Calculated properties

Calculations on V2Pt (Fmmm, no. 69) with HSE yield a calculated band gap Eg of 0.00 eV. With r²SCAN, we obtain for neutral Ag_Zn (next to 12 Zn) in HfAgZn14 (Amm2, no. 38) (32 atoms per supercell, pure elements as reference) a formation energy of -0.10 eV. Calculations on the (110) face of MgZrPd2 (Fm-3m, no. 225) (film 4.6 angstroms in thickness) with r2SCAN+D3(BJ)-ATM yield a γ_surf of 1.58 J m⁻². Calculations on the (111) face of L12 NbRh3 (film 8.9 angstroms in thickness) with SevenNet-l3i5 (machine-learned potential) yield a γ_surf of 1.65 J m⁻². With HSE, we obtain for SrBiO2Br (P21/m) a volume per atom of 23.3 Å³ per atom. Experiment gives SrBiO2Br (Cmcm) a volume of 20.88 Å³/atom (diffraction). With HSE, we obtain for the (001) face of tetragonal caesium pertechnetate (film 7.0 angstroms in thickness) an electron affinity χ of 3.04 eV. With N12-SX, we obtain for neutral Vac_As (site 2 of 6) in In4Al3As6Sb (Cm, no. 8) (42-atom supercell) (remark: doubtful) a M_tot per cell of 0.500 μB and a largest atomic spin magnetic moment of 0.079 μB. With GGA-PBEsol, we obtain for Pb_Sn (site 2 of 3) in La4GaSn3 (Pmm2, no. 25) (sublattice concentration 1/12) a substitutional energy of 0.46 eV.